spinel zinc manganite | BEEF-vdW | mean atomic volume 11 Å³/atom; vs experiment: volume = 10.80 Å³/atom (diffraction)
tetragonal Zr2Ag in I4/mmm | optB88-vdW | formation energy -0.1 eV atom⁻¹